| Formula | Symmetry | Theory | Result | measured |
|---|---|---|---|---|
| BaGa4Se7 | Pc | revTPSS | energy of formation -0.91 eV/atom | - |
| B2 MgAg | Pm-3m | revPBE | volume 19.1 Å³/atom | volume = 16.85 Å³/atom (diffraction) |
| orthorhombic BaF4Zn | Cmc21, orthorhombic | HSE06 hybrid DFT | energy of formation -3.28 eV/atom | - |
| PtS | P42/mmc | BLYP | volume 20.2 Å³/atom | volume = 18.36 Å³/atom (diffraction) |
| monoclinic K2O4W | C2/m, monoclinic | DFT (PBE) | volume 19.3 Å³/atom | volume = 18.36 Å³/atom (diffraction) |
| ZrGeO4 | I41/a | r2SCAN+D4 | energy of formation -2.86 eV/atom | - |
| FeB-type PtY | - | r2SCANh | volume 22.0 Å³/atom | - |
| alpha-Sn | Fd-3m, cubic | r2SCAN+D4 | elastic constant C33 68.2 GPa; elastic constant C44 33.3 GPa; elastic constant C66 33.3 GPa | C44 = 36.2 GPa (gray tin, 300 K) |